DFT results

PBE+D3(BJ) gives InSbPAs (Pmm2, orthorhombic) (remark: doubtful) a mean density of states in a window of roughly ±0.2 eV centred on EF of 0.257 states/eV per atom and a ⟨vF⟩ of 5.938 10⁵ m/s.
DFT-LDA predicts that ordered SnS₁.₂₅Se₀.₇₅ (P3m1, trigonal) has a computed direct band gap of 0.751 eV. Experimentally, SnS1.25Se0.75 (alloy, P-3m1) has an optical gap of 1.71 eV (300 K, piezoreflectance).
PET-MAD-S 1.6 (machine-learned potential) predicts that Cs2PtC2 (P-3m1) has a volume of 29.0 Å³ per atom. In the lab, Cs2PtC2 (P-3m1) shows a volume of 28.71 Å³/atom (diffraction).
rev-vdW-DF2 predicts that ZrReSe₄ (P6̄m2, hexagonal) (+2.4% uniaxial strain along [11-20], other dimensions held) has a computed energy gap of 0.00 eV.
DFT (PBEsol) predicts that Pt3PdGe2Si2 (Pm) has a mean density of states in a window of roughly ±0.2 eV centred on EF of 0.246 states/eV per atom.
DFT (PBEsol) gives B11 TiAg (P4/nmm, tetragonal) (-0.75% uniaxial strain along [100]) a lowest q = 0 optical phonon frequency ν_opt (minus sign if imaginary) of 96.39 1/cm.
DFT (PBE) gives EuCaMn₄P₄ (P2/m, monoclinic) (-1.6% biaxial strain in the (001) plane) a mean density of states in a window of roughly ±0.2 eV centred on EF of 0.684 states/eV per atom, a spin polarisation of the electronic states near the Fermi level of 26.95 %, a maximum local spin moment of 6.420 μ_B, an energy relative to the unstrained structure of 5.891 meV per atom and a mean in-plane stress (negative in compression) of -3.324 GPa.
DFT (PBEsol) predicts that PbHF (F4̄3m, cubic) (remark: doubtful) has a volume of 16.2 Å³ per atom.
DFT (PBEsol) predicts that GeSi₂ (Imma, orthorhombic) has a lattice parameter a of 3.892 Å, a b of 3.895 Å, a cell length c of 16.52 Å, a theoretical density of 3.417 g/cm3 and a ⟨dNN⟩ of 2.372 Å.
DFT (PBEsol) predicts that ZrVC2 (P4/mmm) has an elastic-constant Debye temperature TD of 789.1 K.
SevenNet-0 (machine-learned potential) predicts that RuPdNi₂Si₄ (Pm, monoclinic) has a volume of 13.3 Å³ per atom.
MACE-MPA-0 (machine-learned potential) gives InBPSb (R3m, rhombohedral) (at 3 GPa) a modulus of rigidity (Hill average) of 29.53 GPa, a polycrystalline Young's modulus (Hill) of 79.39 GPa, an elastic constant C11 of 134.5 GPa, an elastic constant C12 of 62.95 GPa, an elastic constant C13 of 54.62 GPa and an elastic constant C33 of 151.9 GPa.
DFT (PBEsol) predicts that ordered GaP₀.₅Sb₀.₅ (P4̄m2, tetragonal) has a modulus of rigidity (Hill average) of 38.89 GPa, a polycrystalline Young's modulus (Hill) of 97.29 GPa, an elastic constant C11 of 125.6 GPa, an elastic constant C12 of 23.06 GPa, an elastic constant C13 of 46.03 GPa and an elastic constant C33 of 104.6 GPa.
r2SCAN meta-GGA gives CSi₂ (P3m1, trigonal) a theoretical density of 2.956 g/cm3, a ⟨dNN⟩ of 1.959 Å, a lattice parameter a of 3.218 Å, a cell length c of 8.541 Å and a mean bond length between the C site and its 4 nearest neighbours of 1.934 Å.
WC predicts that CsCl-type ScAg has a mean density of states in a window of roughly ±0.2 eV centred on EF of 0.831 states/eV per atom and a ⟨vF⟩ of 4.469 10⁵ m/s.
HSE06@PBE gives a freestanding sheet of ordered PbS₀.₅Se₀.₅ (+2% uniaxial strain in its plane, at right angles to a shortest lattice vector) a computed direct band gap of 1.947 eV.